Simulation summary

Crystal  Symmetry  System  Method  Remark  Cell volume per atom [Å^3/atom]  observed
rhombohedral ErPrCo6 intermetallic  No. 160  -  GGA-PBE  -  14.8  -
Zr10AlGaSb6  P-31m  -  PET-MAD-S 1.6 (machine-learned potential)  -  21.3  -
tetragonal Pb3Zr2Se7 (lead zirconium selenide)  No. 139  -  SevenNet-0 (machine-learned potential)  -  28.9  -
orthorhombic TiSnO4 (titanium tin oxide)  No. 30  uniaxial strain ε = -0.8% along [010]  GGA-PBE  -  11.5  -
cubic perovskite CsCaCl3  -  -  LDA  -  28.8  -
hexagonal ordered Ru2Ge0.5Si0.5  No. 187  -  GGA-PBE  -  13.8  -
monoclinic NbMo3C2N2  No. 6  (010)-plane biaxial strain: -0.8%  LDA  -  10.0  -
trigonal IrPtO4 (iridium platinum oxide)  No. 164  (0001)-plane biaxial strain: -0.8%  PBE+D3(BJ)  -  11.9  -
hexagonal IrCuAl6 intermetallic  No. 187  under an applied pressure of 2.5 GPa  GGA-PBEsol  -  14.9  -
AuCu3-type YIn3  -  -  GGA-PBEsol  -  23.8  volume = 24.33 Å³/atom (diffraction)
cubic Al3NiN (aluminum nickel nitride)  No. 221  -  RPBE  -  12.2  -
hexagonal ordered Si0.5Ge0.25Sn0.25  No. 187  (0001)-plane biaxial strain: +2.4%  LDA  -  24.3  -
rhombohedral PtCrO2 (platinum chromium oxide)  No. 166  -  GGA-PBE  not the ground state  11.5  -
monoclinic Sc4InGaN6 (scandium indium gallium nitride)  No. 6  -  PET-OMAD-S (machine-learned potential)  -  11.1  -
hexagonal AgZn3 intermetallic  No. 187  (0001)-plane biaxial strain: +3.6%  PET-OMAD-S (machine-learned potential)  -  15.3  -
kochkarite (PbBi4Te7)  No. 164  uniaxial strain ε = +2.4% along [11-20]  GFN1-xTB (tight binding)  -  30.4  -